Computed values

ThIrGa (P-62m, no. 189) by r²SCAN => L* 75, a* (CIELAB colour) 4, CIELAB b* -2, chroma C* 5
BaPdAu (P-6m2, no. 187) by r²SCAN => reflectance trough wavelength 580 nm, minimum reflectance of the dip 36 %
iron vanadate (FeVO4) (P-1, no. 2) by r²SCAN+U+rVV10 => calculated logarithmic volume derivative of the minimum direct bandgap -0.55 eV, log-log slope of magnetic moment versus volume 0.06, incompressibility K 86.2 GPa; vs experiment: FeVO4 (P2/c): bulk modulus = 174 GPa (high-pressure powder XRD)
C10H12AgF4N2NbO3 (Cmme, no. 67) by r²SCAN+rVV10 shifted to the HSE06 gap => a-axis refractive index at 589 nm 1.75, n (E ∥ b, λ = 589 nm) 1.87, refractive index for 589 nm light polarised parallel to the c-axis 1.66
RbMg4Mn6O15 (Im-3m, no. 229) by r²SCAN+U => Rb 4p orbital occupancy per atom 6.0, occupied Rb 4p band center relative to the Fermi level -10.45 eV, Mn 3d orbital occupancy per atom 4.9, occupied Mn 3d band center relative to the Fermi level -4.80 eV, O 2p orbital occupancy per atom 5.1, occupied O 2p band center relative to the Fermi level -4.16 eV
Sr2Pt4Zn3Sb (P-4m2) by r²SCAN => bulk resistivity times mean free path along the axis where the product is largest 37.7 ×10⁻¹⁶ Ω m²
NaSbS2 (C2/m) by r²SCAN => unsigned quadrupole coupling constant (QCC) of Sb 319 MHz, frequency of the uppermost Sb NQR line 95.7 MHz
In2SiO5 (Pnnm, no. 58) by r²SCAN => incompressibility 114 GPa